Simulation summary

* intermetallic NbW2Mo8 [C2/m], biaxially strained by -2.4% in the (010) plane, cell otherwise fixed: HSE06 calculated E_gap 0.0 eV
* gold bismuth selenide (Au3BiSe4) [I-42m]: AM05 calculated E_gap 0.0 eV
* intermetallic Ag5Cu3 [P2/m]: rMGGAC calculated E_gap 0.0 eV
* zirconium tantalum telluride (Zr2TaTe6) [C2/m]: LDA (VWN) calculated E_gap 0.0 eV
* molybdenum tetrabromide [C2/m], +1.6% strain along [001], no Poisson relaxation: PBEsol+DMFT calculated E_gap 0.0 eV
* α-uranium trioxide [P-3m1]: MGGAC calculated E_gap 2.1 eV; vs measured: UO3 (P-3m1): band gap 2.26 eV (film, UV-vis spectroscopy)
* Mg2HgZnSe3S [Cm], P = 1.5 GPa: PBE0-1/3 calculated E_gap 3.5 eV
* Ta2O5 [C2/m], at 12 GPa: TPSSh calculated E_gap 3.1 eV; vs measured: Ta2O5 (phase not stated) at ambient pressure: band gap 4.0 eV (approximate)
* C5H10N2O6 [P21]: r²SCAN+rVV10 calculated E_gap 5.3 eV
* Cd2HfZrN4 [Imma], Imma order with 62% unlike pairs: HSE06 (remark: doubtful) calculated E_gap 0.3 eV
* beryllium mercury zinc selenide (BeHgZn2Se4) [R3m], keeping the BeHgZn2S4 lattice: HSE06 calculated E_gap 1.9 eV
* barium nickelate [Pm-3m]: HSE06 calculated E_gap 0.0 eV
* Cd3BN3 [P4/mmm]: HSE06 calculated E_gap 0.0 eV
* indium lanthanum arsenide (In3LaAs2) [P-3m1]: HSE06 calculated E_gap 0.0 eV
* hexagonal ditantalum nitride [P-31m], uniaxial strain ∥ [1-100]: -2.4%: HSE06 calculated E_gap 0.0 eV; vs measured: unstrained Ta2N (hexagonal, P63/mmc): band gap 0 eV (metallic, no gap)
* Mg2SnZnO4 [P2/m], at 16 GPa: HSE06 calculated E_gap 0.6 eV